DFT results

Compound & Symmetry & System & Functional & Mean atomic volume [A^3/atom] & measured \\
\hline
Ta2B & I4/mcm, No. 140 & - & SevenNet-l3i5 (machine-learned potential) & 13.8 & volume 13.56 Å³/atom (diffraction) \\
Ni2CoFe5B8 & Pm, No. 6 & +1% uniaxial strain along [100] & GGA-PBEsol & 7.7 & - \\
NaLuPd6O8 & Pm-3 & - & LAK & 12.5 & - \\
NiTi7Si8 & Cm, No. 8 & -0.8% biaxial strain in the (100) plane & MACE-MPA-0 (machine-learned potential) & 14.4 & - \\